[HSE06] CdZnGe2As4 [No. 82]: volume = 24.0 Å³ per atom
[r2SCAN] Na3VSe4 [No. 217]: volume = 24.7 Å³ per atom
[r2SCAN] LuNiGe2 [Immm]: volume = 16.9 Å³ per atom [experimental value: volume 16.95 Å³/atom (293 K, diffraction)]
[r2SCAN+rVV10] PaAg2 [P6/mmm], no spin: volume = 20.4 Å³ per atom
[r2SCAN] Li3BaIn9 [No. 12]: volume = 24.4 Å³ per atom
[r2SCAN] Zr2TiAl3 [No. 123]: volume = 18.2 Å³ per atom
[r2SCAN] V4Ru5Zn [R-3m]: volume = 13.3 Å³ per atom
[r2SCAN+rVV10] Ba7TiN6 [No. 60]: volume = 22.0 Å³ per atom
[r2SCAN+rVV10] SnBrCl [No. 62]: volume = 28.4 Å³ per atom
[r2SCAN] Co2Pt [No. 139]: volume = 12.4 Å³ per atom
[r2SCAN] NaNi3O5 [Pnma]: volume = 9.9 Å³ per atom
[r2SCANh] Ba8Ca8La8Bi7AsO48 [No. 12]: volume = 15.1 Å³ per atom
[r2SCAN] InAlGeS [No. 24]: volume = 24.8 Å³ per atom
[r2SCAN+rVV10] CrNi5 [No. 12]: volume = 10.7 Å³ per atom
[r2SCAN] Dy2Co2Ga [No. 71], treated as non-magnetic: volume = 17.8 Å³ per atom
[r2SCAN+U] Ca4Mn3SbO12 [P-1]: volume = 11.0 Å³ per atom
[r2SCAN] Gd3Pd5 [Cmcm]: volume = 20.1 Å³ per atom
[r2SCAN] PbZr2O2 [I4/mmm]: volume = 16.3 Å³ per atom
[HSE06] Hg27S26Cl [No. 216]: volume = 26.3 Å³ per atom
[r2SCAN] Ba2La2Se5 [Cmce]: volume = 30.7 Å³ per atom
[r2SCAN] HfNbC2 [No. 166]: volume = 11.8 Å³ per atom
[HSE06] magnesium phosphide (Mg3P2) [No. 164]: volume = 19.4 Å³ per atom [experimental value: Mg3P2 (Pn-3m): volume 20.75 Å³/atom (diffraction)]
[r2SCAN] Ca3Ni4As4 [No. 71]: volume = 17.6 Å³ per atom
[r2SCAN+rVV10] Hf6BeSb2 [P-62m]: volume = 20.2 Å³ per atom
[r2SCAN+rVV10] Hf4TiN4 [No. 87]: volume = 12.3 Å³ per atom
[HSE06+D3] WN16S15F48 [Cm]: volume = 15.8 Å³ per atom
[r2SCAN+rVV10] Ag8Cd4FeSn3Se12S4 [Cm]: volume = 26.0 Å³ per atom
[HSE06] Cs24Cr7O25(TeO3) [No. 1]: volume = 24.0 Å³ per atom
[r2SCAN] Sc3C [No. 164]: volume = 19.7 Å³ per atom
[r2SCAN] HfNbSi [No. 139]: volume = 17.7 Å³ per atom
[r2SCAN] Ti3Cu2 [No. 129]: volume = 14.8 Å³ per atom
[r2SCAN] NiPt8 [No. 139]: volume = 14.9 Å³ per atom